Computed values

crystal & space group & system & theory & remark & result & experiment \\
\hline
trigonal WTaS$_3$Te & P3m1, trigonal & neutral V$_{\mathrm{W}}$, 24-atom supercell, elemental reference states & PET-MAD-S 1.6 (machine-learned potential) & doubtful: it includes the strain energy of another functional's geometry & formation enthalpy 2.82 eV & - \\
tetragonal HfGeSi$_4$N$_8$ & I-4, tetragonal & neutral O$_{\mathrm{i}}$, 28-atom simulation cell & HSE06@PBE & - & theoretical max. energy gap near E$_F$ 3.966 eV; theoretical ε(lowest unoccupied) − ε(highest occupied) 3.966 eV & - \\
CsNiCl3 & P63/mmc & - & PET-OMat-S (machine-learned potential) & - & C$_{44}$ 2.67 GPa; isotropic Poisson ratio (VRH) 0.323; isotropic aggregate V$_P$ 2.624 km s⁻¹; transverse sound velocity v$_t$ of the polycrystalline aggregate 1.343 km s⁻¹; Debye temperature (elastic) 148.0 K & C44 = 6 GPa (295 K, ultrasonic phase comparison) \\
orthorhombic CsCNS & Pnma, orthorhombic & Ga$_{\mathrm{C}}$, 1/8 substitution & HSE & - & theoretical ε(lowest unoccupied) − ε(highest occupied) 2.291 eV; net spin magnetisation per cell 1 Bohr magnetons; maximum local spin moment 0.578 Bohr magnetons & - \\
MgZnO2 & Cm & (010) surface, 4.9 Å film & PBE+D3 & - & theoretical direct band gap 2.136 eV & MgZnO2 (alloy, P63mc): band gap = 4.5 eV (film) \\
orthorhombic ordered Hf$_{0.5}$Ti$_{0.5}$Si$_2$ & F222, orthorhombic & - & GGA-PBE & - & mean atomic volume 15.3 Å³ per atom & - \\
monoclinic ordered BiSbSe$_{1.5}$Te$_{1.5}$ & Cm, monoclinic & ultrathin sheet, 2 monolayers & HSE06@PBE & - & theoretical direct band gap 0.807 eV & - \\
orthorhombic Co$_2$W$_2$BP & Pmn2$_1$, orthorhombic & - & GGA-PBE & - & theoretical band gap 0.00 eV & - \\
trigonal ordered Ga$_{0.5}$In$_{0.5}$Sb & P3m1, trigonal & (11-20) surface plane, 8.8 Å thick & SevenNet-0 (machine-learned potential) & - & surface energy per unit area 0.29 J/m^2 & - \\
trigonal ordered PtS$_{0.5}$Se$_{1.5}$ & P3m1, trigonal & neutral V$_{\mathrm{Se}}$ (site 2 of 3), 24-atom simulation cell & LDA & - & electronic density of states near the Fermi level (within about 0.4 eV) 0.282 states/eV per atom & - \\
rhombohedral ordered In$_{0.4}$Ga$_{0.6}$P$_{0.2}$As$_{0.8}$ & R3m, rhombohedral & (11-20) surface plane, 4.1 Å thick & HSE06+D3(BJ) & - & theoretical direct band gap 2.524 eV & - \\
cubic gallium nitride & - & (110) surface plane, 7.9 Å thick & Stillinger-Weber (force field) & - & surface energy per unit area 2.42 J/m^2 & - \\
Ti2WSi5Ge & C2 & - & LAK & - & electronic density of states near the Fermi level (within about 0.4 eV) 0.275 states/eV per atom & - \\
SnGe3 & R3m & (11-20) surface, 4.2 Å film, hydrogen-capped & GGA-PBEsol & - & ionization potential 4.90 eV & - \\
rhombohedral HfSiC$_2$ & R3m, rhombohedral & (11-20) surface plane, 5.0 Å thick & GGA-PBE & - & surface energy per unit area 1.74 J/m^2 & - \\
hexagonal Sn$_2$Mo & P6$_2$22, hexagonal & (0001) surface plane, 4.9 Å thick & LDA & - & nearest-neighbor distance averaged over all atoms 2.730 Å; separation of the film's two opposite outermost atomic planes 2.918 Å; shortest interatomic contact 2.730 Å & - \\